According to MS-PBEl, TeSe$_{2}$ (space group R-3m, no. 166) has a calculated lowest direct band-gap energy E$_{dir}$ of 0.220 eV.

According to PBEsol, Hf$_{2}$Lu$_{2}$O$_{5}$Se$_{2}$ (space group I4/mmm, no. 139) has a calculated band gap of 1.9 eV.

At the HSE06 level, Ni$_{2}$PdMoGe$_{2}$ (space group P4mm, no. 99) (-1.5% uniaxial strain parallel to [001]) shows a DOS within ~0.2 eV of E$_{F}$ of 0.488 states/eV per atom, an E(ε) − E(0) of 1.866 meV atom⁻¹ and a uniaxial stress (tension positive) of -2.917 GPa.

At the PBEsol level, Nb4W (space group I4/m) (+0.75% biaxial strain in the (001) plane) shows a mean atomic volume of 17 A^3/atom.

At the r2SCAN+rVV10 level, Sn$_{2}$Pd (space group Fm-3m, no. 225) shows a DOS within ~0.2 eV of E$_{F}$ of 0.355 states/eV per atom and a mean Fermi speed of 10.29 10⁵ m/s.

At the HSE06 level, Mo$_{5}$Ti (space group Cmmm, no. 65) shows a calculated band gap of 0.0 eV.

According to GFN1-xTB (tight binding), SbB3N4 (space group P-4m2) has a bulk modulus K of 281 GPa.

Experiment gives LaNbO4 (C2/c) a volume of 13.95 Å³/atom (diffraction). According to MS-PBEl, lanthanum orthoniobate (LaNbO$_{4}$) (space group I4$_{1}$/amd, no. 141) has a mean atomic volume of 17 A^3/atom.

At the SOGGA level, Zn$_{4}$Mg$_{2}$S$_{5}$Te (space group P3, no. 143) shows a direction-averaged optical dielectric constant of 5.832, a long-wavelength index of refraction (isotropic average) of 2.415 and a linear birefringence (e-ray index minus o-ray index) of -0.006.

At the GFN1-xTB (tight binding) level, Si$_{7}$C (space group Pm, no. 6) (lattice parameters set to Ge$_{7}$C values) (remark: without LO-TO splitting) shows a top zone-centre optical mode of 493 cm-1.

According to MACE-MPA-0 (machine-learned potential), NbTi$_{3}$Zr$_{4}$Ge$_{4}$ (space group I-42m, no. 121) has a ΔH$_{f}$ of -0.8 eV per atom.

According to TM, CuAu$_{5}$ (space group P4/mmm, no. 123) has a mean atomic volume of 16 A^3/atom.